Computed values

Within PBEsol, a neutral Zn-site vacancy (V_Zn) in BaZnAsF (space group P4/nmm, tetragonal) (32-atom host supercell) (remark: doubtful: the moment doesn't fit the electron count, so bands are partly filled on this k-mesh) is found to have a calculated max. energy gap near EF of 0.461 eV and a calculated highest occupied to lowest unoccupied eigenvalue gap of 0.000 eV.

Experimentally, YPtSb (F-43m) has a band gap of 0.16 eV (high-temperature resistivity). YPtSb (space group F-43m) was studied in PBE, where its calculated max. energy gap near EF equals 0.388 eV and its calculated highest occupied to lowest unoccupied eigenvalue gap equals 0.388 eV.

Within HSE06, a neutral N interstitial (N_i) in Ga2InN3 (space group P3m1, trigonal) (24-atom host supercell) is found to have a calculated max. energy gap near EF of 0.250 eV, a calculated highest occupied to lowest unoccupied eigenvalue gap of 0.250 eV, a net spin magnetic moment per cell of 1.003 μB and a largest on-site spin moment of 0.431 μB.

Within HSEsol, Pb4S2SeTe (space group R3m, rhombohedral) is found to have a calculated max. energy gap near EF of 0.874 eV and a calculated highest occupied to lowest unoccupied eigenvalue gap of 0.874 eV.

When In0.25Ga0.75As (alloy, F-43m) is measured, the band gap is 1.18 eV (film, strained on GaAs, optical measurement). InGa3As4 (space group P3m1, trigonal) was studied in HSEsol, where its calculated max. energy gap near EF equals 0.620 eV and its calculated highest occupied to lowest unoccupied eigenvalue gap equals 0.620 eV.

Within HSE06@PBE, Sn substituting for Pb in Li2PbGeSe4 (space group I-4) (1 in 4) is found to have a calculated max. energy gap near EF of 0.901 eV and a calculated highest occupied to lowest unoccupied eigenvalue gap of 0.901 eV.

A N dopant on an O site (N_O) (3-fold site) in ZnWO4 (space group P2/c, monoclinic) (dopant: N, 6.25%) was studied in r2SCAN+D3(BJ)-ATM, where its calculated max. energy gap near EF equals 1.363 eV and its calculated highest occupied to lowest unoccupied eigenvalue gap equals 1.363 eV.

When WMoS2Se2 (alloy, P63/mmc) is measured, the optical gap is 1.74 eV (nanostructure, UV-Vis absorbance). Within r2SCAN+D3(BJ)-ATM, a neutral H interstitial (H_i) in WMoS2Se2 (space group P3m1, trigonal) (36-atom host supercell) is found to have a calculated max. energy gap near EF of 0.277 eV and a calculated highest occupied to lowest unoccupied eigenvalue gap of 0.000 eV.